Task: estimate the PBE+D3 result for a Sn_In center (site 2 of 2) in ordered K₀.₂₅Na₀.₇₅In₀.₅Al₀.₅ (P4̄m2, #115) (1 of 8 replaced).
Answer: density of electronic states g(E) within roughly 0.4 eV on either side of the Fermi level 0.240 states/eV per atom

Task: estimate the SevenNet-0 (machine-learned potential) result for a Zn_Al center in cubic AlP (1 of 27 replaced).
Answer: substitutional energy 0.78 eV

Q: What does LAK give for SrPb₃ (Pm3̄m, #221)?
A: The density of electronic states g(E) within roughly 0.4 eV on either side of the Fermi level is 0.401 states/eV per atom.

Task: estimate the PET-OMat-S+D3(BJ) (machine-learned potential) result for a two-dimensional crystal of WSTe (R3m, #160) (3L).
Answer: cleavage energy 0.63 J m-2

Task: estimate the PET-OMAD-S (machine-learned potential) result for ordered Mg₀.₂Hg₀.₈S (R3m, #160).
Answer: modulus of rigidity (Hill average) 14.63 GPa, VRH Young's modulus 40.48 GPa, C11 83.53 GPa, C12 48.58 GPa, C13 42.46 GPa and C33 87.51 GPa

Task: estimate the GFN1-xTB (tight binding) result for Ga₅AlN₆ (R3, #146).
Answer: C44 41.66 GPa, Poisson's ratio (Voigt–Reuss–Hill average) 0.274 and empirically estimated Vickers hardness 7.848 GPa

Task: estimate the DFT-PBE result for a neutral V_O center (next to 3 Al and 1 Zn) in ordered Mg₀.₅Zn₀.₅Al₂O₄ (F4̄3m, #216) (relative to the pure elements, supercell of 28 atoms) (remark: doubtful: it includes the strain energy of another functional's geometry).
Answer: formation enthalpy 5.51 eV

Q: What does DFT-PBE give for HfTa₂Si₆(001) (C222, #21) (film thickness 19.9 Å)?
A: The density of electronic states g(E) within roughly 0.2 eV on either side of the Fermi level is 0.391 states/eV per atom.

Q: What does hybrid DFT (HSE06) give for a two-dimensional crystal of β-InSe (P6₃/mmc, #194) (number of layers: 1)?
A: The theoretical bandgap is 2.41 eV.
As measured, InSe (P63/mmc) has a band gap of 1.34 eV (as the energy of the lowest free exciton, at 17 K, by optical absorption, on a single crystal).

Q: What does DFT (r2SCAN) give for rock-salt CdO(001) (film thickness 14.1 Å)?
A: The average nearest-neighbor distance is 2.347 angstrom, the slab thickness between the outermost nuclei is 11.76 angstrom and the shortest interatomic distance is 2.338 angstrom.

Task: estimate the r2SCAN+SOC result for bcc In(111) (film thickness 5.5 Å) (remark: doubtful).
Answer: N(EF) 0.448 states/eV per atom

Q: What does DFT-PBEsol give for the (100) surface of NaTaO3 (Cmcm) (14.4 Å film)?
A: The CBM depth below vacuum is 3.53 eV.